formula & space group & expt. & functional & volume per atom [Å³/atom] \\
\hline
arcanite (potassium sulfate) & - & volume = 15.17 Å³/atom (15 K, diffraction) & revPBE+D3 & 15.9 \\
epsilon-SnCu$_3$ & Cmcm & volume = 14.27 Å³/atom (293 K, diffraction) & DFT-PBE & 14.6 \\
Cu$_2$Y & Imma & volume = 18.07 Å³/atom (diffraction) & PET-OMATPES (a learned potential that was trained on r2SCAN), at its own relaxed structure and not DFT's & 17.6 \\
A15 triniobium aluminide & - & - & DFT-PBE & 17.6 \\
Mg2Si & Fm-3m & volume = 21.22 Å³/atom (diffraction) & rev-vdW-DF2 & 21.3 \\
zinc-blende gallium nitride & - & GaN (P63mc): volume = 11.52 Å³/atom (diffraction) & B3LYP & 11.7 \\
SnIrZr & P-62c & SnIrZr (P-62m): volume = 18.88 Å³/atom (diffraction) & RPBE & 19.8 \\
Rh$_3$Ti & Pm-3m & volume = 13.96 Å³/atom (diffraction) & DFT-PBE & 14.2 \\